Simulation summary

Task: estimate the PBE0@PBE result for a (110) slab of BrClRb2 in P4/mmm, no. 123 (thickness t = 8.7 Å).
Answer: calculated minimum direct energy gap 5.700 eV

Task: estimate the HSE06@PBE result for a (010) slab of MgSb2Si in Pna21, no. 33 (thickness t = 13.5 Å).
Answer: calculated minimum direct energy gap 1.531 eV

Task: estimate the HSE06@PBE result for a (001) slab of baddeleyite-type NOTa (thickness t = 10.1 Å).
Answer: calculated minimum direct energy gap 3.109 eV
As measured, bulk NOTa (P21/c) has a smallest direct gap of 2.67 eV (powder, optical).

Task: estimate the revPBE+D3(BJ) result for a 2D sheet of AsGe2P in Cm, no. 8 (1-layer).
Answer: calculated minimum direct energy gap 1.767 eV

Task: estimate the HSE06@PBE result for a (0001) slab of alpha-quartz germanium(IV) oxide in P3221, no. 154 (thickness t = 5.7 Å).
Answer: calculated minimum direct energy gap 3.999 eV
When bulk GeO2 (hexagonal, quartz type, P3121) is measured, the band gap is 6.6 eV.

Q: What does DFT (PBEsol) give for a (11-20) slab of CIn2Te in R3m, no. 160 (thickness t = 3.9 Å)?
A: The calculated minimum direct energy gap is 1.272 eV.

Q: What does rev-vdW-DF2 give for the (110) surface of Si2CGe in I-42d (3.5 Å film)?
A: The calculated minimum direct energy gap is 1.120 eV.

Q: What does HSE06 hybrid DFT give for a (010) slab of nitrate of potash phase IV in Pnma, no. 62 (thickness t = 7.9 Å)?
A: The calculated minimum direct energy gap is 4.481 eV.

Q: What does HSE06@PBE give for a (11-20) surface slab of potassium bismuth disulfide (around 10 Å in thickness)?
A: The calculated minimum direct energy gap is 1.837 eV.

Task: estimate the DFT-LDA result for a (001) slab of rutile hafnium(IV) oxide (thickness t = 8.1 Å).
Answer: calculated minimum direct energy gap 3.174 eV
In experiments on bulk HfO2 (monoclinic, P21/c), the smallest direct gap is 5.61 eV (powder, 300 K, diffuse reflectance).

Q: What does DFT-LDA give for GeN6Si2Zn3 in P31m, no. 157 (remark: doubtful: the gap is so narrow that the bands may be crossed or inverted)?
A: The calculated minimum direct energy gap is 0.065 eV.

Task: estimate the HSE06@PBE result for the (001) surface of Si in C2/m (17.3 Å film, hydrogen-capped).
Answer: calculated minimum direct energy gap 1.671 eV
In experiments on bulk Si (diamond, Fd-3m), the smallest direct gap is 3.4 eV (approximate).

Task: estimate the LAK result for rock-salt strontium monotelluride.
Answer: calculated minimum direct energy gap 2.991 eV
Measurements on it find a smallest direct gap of 3.6 eV (optical spectroscopy).

Task: estimate the DFT (PBE) result for Co2NbS2Sb in Pmn21, no. 31 (remark: doubtful: the gap is so narrow that the bands may be crossed or inverted).
Answer: calculated minimum direct energy gap 0.392 eV

Task: estimate the DFT (PBE) result for the (010) surface of Al4P3As in Cm (9.8 Å film).
Answer: calculated minimum direct energy gap 1.193 eV

Task: estimate the DFT (PBE) result for a (010) slab of Ba6GeI4Si in Fdd2, no. 43 (thickness t = 7.1 Å).
Answer: calculated minimum direct energy gap 0.506 eV

Task: estimate the revPBE result for a 2D sheet of Hf2S8SnTi in P2/m, no. 10 (2L).
Answer: calculated minimum direct energy gap 0.701 eV

Task: estimate the DFT (PBE) result for a (110) slab of roquesite (copper indium disulfide) (thickness t = 7.8 Å).
Answer: calculated minimum direct energy gap 0.744 eV
In experiments on bulk CuInS2 (chalcopyrite, I-42d), the band gap is 1.55 eV (single crystal, optical absorption).

Q: What does PBE0@PBE give for the (100) surface of Ge5Si in Imm2 (8.1 Å film, hydrogen-capped)?
A: The calculated minimum direct energy gap is 2.529 eV.

Task: estimate the HSE06@PBE result for moganite (silicon(IV) oxide).
Answer: calculated minimum direct energy gap 7.855 eV
In experiments on SiO2 (P42/mnm), the optical gap is 8.75 eV (single crystal, 290 K, optical absorption threshold).

Q: What does HSE06@PBE give for a 2D sheet of 1T-hafnium(IV) selenide in P-3m1, no. 164 (3L)?
A: The calculated minimum direct energy gap is 2.391 eV.
As measured, bulk HfSe2 (1T, P-3m1) has a smallest direct gap of 2.02 eV (reflectivity).

Task: estimate the r²SCAN+D3(BJ) result for a 2D sheet of GaIn5Se3Te3 in Cm, no. 8 (1-layer).
Answer: calculated minimum direct energy gap 1.970 eV

Q: What does PBE+D3(BJ) give for a 2D sheet of platinum disulphide in P-3m1, no. 164 (2L)?
A: The calculated minimum direct energy gap is 1.208 eV.

Task: estimate the DFT (PBEsol) result for a (010) slab of AlGaN2 in Pmc21, no. 26 (thickness t = 10.9 Å).
Answer: calculated minimum direct energy gap 2.388 eV